Crystal	Symmetry	lab value	Method	Remark	Result
Cr2Cs9P4H5	C2/m, monoclinic	-	r²SCAN+rVV10	-	largest local moment 1.93 μB; net magnetization 0.00 T
Eu2I3Cl	Pmc2_1, orthorhombic	-	r²SCAN+rVV10	the magnetic order is undecided	largest local moment 6.91 μB; net magnetization 0.82 T; ferromagnetic stabilization energy relative to the lowest competing magnetic order 1 meV per magnetic atom
Mo2CuBr3Cl4	P2_1/m, monoclinic	-	DFT (r2SCAN)	-	largest local moment 1.76 μB; net magnetization 0.00 T; ferromagnetic stabilization energy relative to the lowest competing magnetic order -534 meV per magnetic atom
CrTbO4	P2_1/c, monoclinic	CrTbO4 (I41/a): ordered moment = 8.97 μB (for Tb, 2 K, neutron powder diffraction)	r²SCAN+U	4f moments left out	largest local moment 0.78 μB; net magnetization 0.16 T; ferromagnetic stabilization energy relative to the lowest competing magnetic order 2 meV per magnetic atom
Li2CrI4	C2/m	-	r²SCAN+rVV10	-	largest local moment 3.70 μB; net magnetization 0.00 T; ferromagnetic stabilization energy relative to the lowest competing magnetic order -4 meV per magnetic atom
Mn2SiO4	Fd-3m	Mn2SiO4 (tephroite, Pnma): ordered moment = 2.56 μB (single crystal, for Mn, 20 K, M1 site, antiferromagnetic component, in applied magnetic field, polarized neutron diffraction)	DFT (PBE)	-	largest local moment 4.03 μB; net magnetization 0.00 T; ferromagnetic stabilization energy relative to the lowest competing magnetic order -160 meV per magnetic atom
B27 FeB	-	ordered moment = 1.1 μB (for Fe, 4 K, magnetisation), saturation moment per atom = 0.55 μB (beta-FeB type, 4 K, magnetometry)	DFT (PBE)	-	largest local moment 1.20 μB; net magnetization 0.85 T; magnitude of the spin polarisation P at the Fermi energy 74 %; ferromagnetic stabilization energy relative to the lowest competing magnetic order 21 meV per magnetic atom
ZrLaSb	P4/nmm, tetragonal	-	r²SCAN+rVV10	the magnetic order is undecided	largest local moment 0.22 μB; net magnetization 0.09 T; magnitude of the spin polarisation P at the Fermi energy 4 %; ferromagnetic stabilization energy relative to the lowest competing magnetic order 2 meV per magnetic atom
Gd3FeO6	Cmc21	-	DFT (r2SCAN)	-	largest local moment 6.85 μB; net magnetization 1.34 T; ferromagnetic stabilization energy relative to the lowest competing magnetic order -15 meV per magnetic atom
Cu3Cs3Sb2	C2/m, monoclinic	-	HSEsol	-	largest local moment 0.02 μB; net magnetization 0.01 T
YCo	R-3m	YCo (amorphous): saturation moment per atom = 0.3 μB (film, 4.2 K)	DFT (r2SCAN)	-	largest local moment 1.61 μB; net magnetization 0.00 T; magnitude of the spin polarisation P at the Fermi energy 0.0 %; ferromagnetic stabilization energy relative to the lowest competing magnetic order -33 meV per magnetic atom
MoFe5Li4O10	P-1, triclinic	-	r²SCAN+U	the magnetic order is undecided	largest local moment 3.94 μB; net magnetization 0.00 T; ferromagnetic stabilization energy relative to the lowest competing magnetic order -37 meV per magnetic atom